First-principles data

Y-Ga compound YGa2 (P6/mmm); PBEsol; lattice parameter a 4.191 angstrom; lattice constant c 4.011 angstrom; vs experiment: a = 4.217, c = 4.111 Å (diffraction)
Ag3Co3Sn2 (R-3m); PBE; lattice parameter a 4.508 angstrom; lattice constant c 22.02 angstrom